* Zr12MnCoTe4 in P-62m, +1% biaxial strain in the (0001) plane: SevenNet-0 (machine-learned potential) energy difference ΔE with respect to the unstrained lattice 1.820 meV atom⁻¹, mean in-plane stress (negative in compression) 1.345 GPa
* VOS in Pmn2₁: vdW-DF net spin moment 0.27 μB/atom
* Ba₂ZrTiO₆ in Fm-3m: GW (G0W0 from PBE) computed band-gap energy 3.80 eV [measured: Ba2ZrTiO6 (alloy, Pm-3m): band gap 3.3 eV (diffuse reflectance)]
* SrBiSbO₆ in P312: GGA-PBE atomic volume 15.8 Å³ per atom
* Hg₂Zn₂As₂BrCl in P3m1: PET-OMAD-S (machine-learned potential) (remark: without LO-TO splitting) highest Γ-point phonon frequency 254 cm⁻¹
* Sn₂S₃Se, 2D sheet, in-plane strain: +1%, biaxial: DFT-LDA (remark: doubtful) E_vac − E_CBM 5.50 eV
* zinc-blende AlP in F-43m, in the unit cell of GaP: PBE0@PBE computed band-gap energy 2.87 eV [measured: unstrained AlP (adamantine, F-43m): band gap 2.41 eV (300 K)]
* Ge2N2O in Cmc21, +1.5% biaxial strain in the (001) plane: PET-OMat-S (machine-learned potential) atomic volume 14.6 Å³ per atom [measured: unstrained Ge2N2O (Cmc21): volume 13.68 Å³/atom (diffraction)]
* ReSSe, sheet: GGA-PBE workfunction 4.30 eV
* HgZn₃S₄ in P3m1, (0001) plane strained biaxially by +0.75%: GGA-PBE atomic volume 22.0 Å³ per atom
* WMo₃S₃Te₅ in Pm, at 4 GPa: vdW-DF mh* (harmonic average over directions) 1.580 m0
* Rb2Mg5Sn3 in I4/mmm: PET-OMAD-S (machine-learned potential) (remark: without LO-TO splitting) highest Γ-point phonon frequency 261 cm⁻¹